monoclinic FeCo4 (C2/m), (100) slab, 10.7 Å thick film by PBEsol -> computed band gap 0.00 eV
monoclinic ordered PdSi0.75Ge0.25 (Pm) by PET-OMAD-S (machine-learned potential) -> bulk modulus B 153 GPa
orthorhombic ordered Ge0.25Si0.75O2 (Cmmm), neutral silicon vacancy defect (Vac(Si)) (site 1 of 2), supercell of 24 atoms by PBE (remark: doubtful: the moment doesn't fit the electron count, so bands are partly filled on this k-mesh) -> total spin moment ms of the cell 3.656 μB, highest spin moment of any atom 0.434 μB
tetragonal BaSrNb2O6 (P4/mmm) by PBE (remark: doubtful) -> density of states within about 0.4 eV of the Fermi energy 0.258 states/eV per atom
orthorhombic MoNiCuAl (Pmmm), gallium substitutional on aluminum (Ga(Al)), doped with 25% gallium by r2SCAN -> density of states within about 0.4 eV of the Fermi energy 0.908 states/eV per atom
thenardite (Na2SO4) (Fddd), (010) slab, 9.8 Å thick film by HSE03 -> computed minimum direct band gap 5.864 eV
rock-salt ScN (Fm-3m) by LDA -> atomic volume 10.9 Å³ per atom [lab value: volume = 11.46 Å³/atom (diffraction)]
CoCrS2Br2 (Pmm2), sheet, 1 layer by rev-vdW-DF2 -> E_form -0.68 eV/atom
hexagonal ordered W0.5Mo0.5Se2 (P-6m2), neutral molybdenum vacancy defect (Vac(Mo)), supercell of 24 atoms by LDA -> computed largest Eg near the Fermi energy 0.208 eV, computed HOMO-LUMO gap 0.000 eV [lab value: W0.5Mo0.5Se2 (monolayer, P63/mmc): optical gap = 1.65 eV (monolayer, 12 K, photoluminescence)]
CrFeCoZn (F-43m), (110) surface, 8.2 Å film by LDA (remark: doubtful) -> E_vac − EF 4.46 eV
A-type Sc2O3, (10-11) slab, 10.3 Å thick film by r2SCAN -> ionization energy 3.59 eV
beta-Co, (111) slab, 12.0 Å thick film by PBEsol -> average nearest-neighbor distance ⟨dNN⟩ 2.410 Å, z_max − z_min of the slab's atomic positions 9.940 Å, minimum atomic pair distance r_min 2.400 Å
ZrPtSi2 (Pmc21), neutral Pt vacancy, 32-atom cell by LAK -> density of states within about 0.4 eV of the Fermi energy 0.415 states/eV per atom
trigonal Si3CGe2 (P3m1), neutral silicon vacancy defect (Vac(Si)) (next to 1 C), 24-site supercell, all Δμ = 0 relative to the elemental phases by r2SCAN (remark: doubtful: it includes the strain energy of another functional's geometry) -> E_f 1.91 eV
orthorhombic Ga3P2As (Imm2), (100) slab, 5.8 Å thick film by PBEsol+D3 -> electron affinity χ 4.96 eV
monoclinic BiSb3S2Te4 (Cm), (010) slab, 8.3 Å thick film by PET-OMAD-S (machine-learned potential) -> surface energy 0.29 J/m^2
trigonal Ga2NP (P3m1), neutral phosphorus vacancy defect (Vac(P)) (site 2 of 3), supercell of 36 atoms by PBE -> mean outward relaxation of the nearest neighbours around the defect -0.091 Å, largest displacement magnitude among host-lattice atoms 0.438 Å
orthorhombic NbMnP (Pnma), (010) slab, 3.6 Å thick film by PBE -> average nearest-neighbor distance ⟨dNN⟩ 2.420 Å, z_max − z_min of the slab's atomic positions 2.272 Å, minimum atomic pair distance r_min 2.386 Å
SiGe2N4 (P21/m), Sb substituting for Si, 1 in 4 by r2SCAN -> computed largest Eg near the Fermi energy 1.474 eV, computed HOMO-LUMO gap 0.000 eV
triclinic In2GaAlSe3S3 (P1) by PET-OMat-S (machine-learned potential) -> E_form -0.56 eV/atom
orthorhombic Ti6CN5 (Cmmm) by PBE -> atomic volume 9.7 Å³ per atom
tetragonal HfNbC2 (P4/mmm) by PBE -> atomic volume 11.9 Å³ per atom
L12 TiZn3 (Pm-3m), (111) surface, 11.1 Å film by LDA (remark: doubtful: it includes the strain energy of another functional's geometry) -> surface energy 1.77 J/m^2
scheelite-type YAsO4 (I41/a), (001) slab, 5.6 Å thick film by HSE06@PBE -> computed minimum direct band gap 5.810 eV
orthorhombic BaCuF4 (Cmc21) by r2SCAN (remark: doubtful: so small a gap may close between the k-points) -> computed band gap 0.09 eV
PtPdSi (C2/m), (100) surface, 9.8 Å film by PBEsol -> computed band gap 0.00 eV
SrHfNi2Bi2 (R3m), Al substituting for Ni (4-fold site), 25% Al by AM05 -> density of states within about 0.4 eV of the Fermi energy 0.383 states/eV per atom
tetragonal Ba2ZrSnO6 (I4/m), neutral interstitial copper (Cu(i)), 30-site supercell, all Δμ = 0 relative to the elemental phases by RPBE (remark: doubtful: it includes the strain energy of another functional's geometry) -> E_f 5.41 eV
InGa2As3 (Imm2), (010) surface, 6.2 Å film by PBE+D3 -> ionization energy 4.89 eV
hexagonal BaFe2S4 (P63), zinc substitutional on iron (Zn(Fe)), 1/8 substitution by HSE03 -> computed largest Eg near the Fermi energy 0.512 eV, computed HOMO-LUMO gap 0.000 eV, total spin moment ms of the cell 4 μB, highest spin moment of any atom 3.552 μB
BaNi2As2 (C2/m), (001) surface, 3.9 Å film by PBEsol -> average nearest-neighbor distance ⟨dNN⟩ 2.430 Å, z_max − z_min of the slab's atomic positions 2.832 Å, minimum atomic pair distance r_min 2.262 Å
monoclinic ordered Hf0.4Zr0.6N (C2/m), neutral hafnium vacancy defect (Vac(Hf)), 30-site supercell, all Δμ = 0 relative to the elemental phases by PBE -> E_f 2.18 eV